Compound & Space group & Case & Theory & Remark & Result & lab value \\
\hline
Pb₃STeSe & C2, monoclinic & - & TPSSh & doubtful: it includes the strain energy of another functional's geometry & ΔH$_{mix}$ relative to Pb$_3$SSe$_2$ (C2/m) and Pb$_3$STe$_2$ (C2/m) 10.69 meV/atom & - \\
TiPtTe$_4$ & #164 & antimony-on-platinum substitution, 1 in 4 & r2SCAN+D3(BJ) & - & energy of substitution 1.7 eV & - \\
Bi$_2$Sb$_2$S$_3$Se$_3$ & - & ultrathin sheet & HSE12s & - & calculated largest spacing between adjacent energy levels near the Fermi level 1.542 eV; calculated HOMO-LUMO gap 1.542 eV & - \\
Co$_2$Pt & - & (110) thin film, about 7 Å thick ({100} on the underlying cubic axes), with Rh for the outermost Co & HSE06 hybrid DFT & doubtful: the cells may be in different spin or electronic states, so their differences needn't come from the stated change & mean density of states in a window of roughly ±0.2 eV centred on E$_F$ 0.508 states/eV per atom; DOS spin polarization near E$_F$ -35.75 %; largest local magnetic moment (spin contribution) 2.284 μ_B & - \\
Mg$_6$TeSe$_5$ & #12 & - & LAK & doubtful & CBM effective mass 0.29 m_0 & - \\
lithium cobalt phosphate & #15 & neutral cobalt-on-lithium antisite, 42-atom cell & GAM & - & total spin moment m$_s$ of the cell 20 μ_B; largest local magnetic moment (spin contribution) 2.591 μ_B & - \\
BaZnGa$_2$Al & #119 & - & r2SCAN meta-GGA & - & lattice constant a 4.452 Å; lattice parameter c 11.15 Å & - \\
copper(II) stannate & #51 & - & TM & - & total magnetic moment per atom 0.2 μB per atom & - \\
YPt$_2$Al & #166 & (11-20) facet, 6.5 Å film & r2SCAN+D3(BJ)+SOC & - & γ$_{surf}$ 1.8 J m-2 & - \\
Ir$_4$Ni$_4$Pd & #139 & - & DFT (PBEsol) & - & total magnetic moment per atom 0.2 μB per atom & - \\
InAgCu$_6$Ni$_4$Sn$_4$ & #12 & - & r2SCAN meta-GGA & - & mean density of states in a window of roughly ±0.4 eV centred on E$_F$ 0.335 states/eV per atom & - \\
Nb$_3$IrPt$_2$ & #123 & (110) facet, 7.9 Å film & r2SCAN meta-GGA & - & mean nearest-neighbour (NN) spacing 2.721 Å; distance between the top and bottom atomic planes of the slab 6.044 Å; shortest nearest-neighbor distance 2.646 Å & - \\
D019 Co3Pt & P63/mmc & (0001) surface, 8.2 Å film & DFT (PBEsol) & - & calculated VBM–CBM gap 0.0 eV & - \\
Ag$_5$Sn & - & (010) thin film, about 9 Å thick ({110} on the underlying cubic axes), with In for the outermost Ag & DFT (PBEsol) & - & workfunction 3.9 eV & - \\
MnFeS$_3$ & #11 & (010) facet, 11.3 Å film & DFT (PBEsol) & doubtful & total magnetic moment per atom 0.5 μB per atom & - \\
Y3Cu2Ga9 & C2/m & - & vdW-DF2 & - & mean density of states in a window of roughly ±0.4 eV centred on E$_F$ 0.353 states/eV per atom & - \\
TiSnS$_2$Se$_2$ & #8 & neutral missing selenium atom (site 3 of 3), 36-atom cell & r2SCAN+SOC & - & mean density of states in a window of roughly ±0.4 eV centred on E$_F$ 0.319 states/eV per atom & - \\
monoclinic gallium sesquisulfide & #9 & selenium-on-gallium substitution (site 2 of 2), 8.33% Se & HSE06 hybrid DFT & - & calculated largest spacing between adjacent energy levels near the Fermi level 1.419 eV; calculated HOMO-LUMO gap 0.908 eV; total spin moment m$_s$ of the cell 1 μ_B; largest local magnetic moment (spin contribution) 0.330 μ_B & undoped Ga2S3 (monoclinic, Cc): band gap = 3.05 eV (single crystal, 300 K, thermoreflectance) \\
PbSn$_5$Te$_6$ & #12 & (010) facet, 6.7 Å film & SCAN & doubtful: it includes the strain energy of another functional's geometry & γ$_{surf}$ 0.5 J m-2 & - \\
HfTi$_2$Si$_2$ & #127 & - & HISS & - & mean density of states in a window of roughly ±0.2 eV centred on E$_F$ 0.522 states/eV per atom & - \\
BeZn$_3$HgTe$_5$ & #1 & - & HSE06 hybrid DFT & - & V/N 29 Å3/atom & - \\
U2Pt2In & P4/mbm & (100) surface, 3.8 Å film & PBEsol+SOC & not the ground state & total magnetic moment per atom 0.9 μB per atom & - \\
La$_2$Ru$_3$Ni & #166 & - & LAK & doubtful: the average over energy may be far from the value at the Fermi level itself, and can even change the other way & mean density of states in a window of roughly ±0.4 eV centred on E$_F$ 0.767 states/eV per atom & - \\
Pd$_5$Ni$_7$ & #12 & - & r2SCAN meta-GGA & - & V/N 13 Å3/atom & - \\